Simulation summary

HSE predicts that silicon diselenide (Fdd2, orthorhombic) (remark: relaxed again to a c axis 20% longer than its try's) has a frequency of the most intense Raman mode above 50 cm⁻¹ calculated with HSE06 of 217 cm⁻¹, a HSE06-calculated scattering efficiency S of the strongest Raman band above 50 cm⁻¹ of 835.5 10⁻⁹ per cm and steradian, a total Raman scattering efficiency above 50 cm⁻¹ (HSE06, LO modes excluded) of 1642.3 10⁻⁹ per cm and steradian, a HSE06 area fraction of the strongest peak in the Raman spectrum of 51 % and a highest zone-centre vibrational wavenumber from HSE06, excluding the LO shift of 502 cm⁻¹. In experiments on SiSe2 (bulk chain structure of edge-sharing tetrahedra, Ibam), the highest zone-centre phonon is 515 cm⁻¹ (Raman).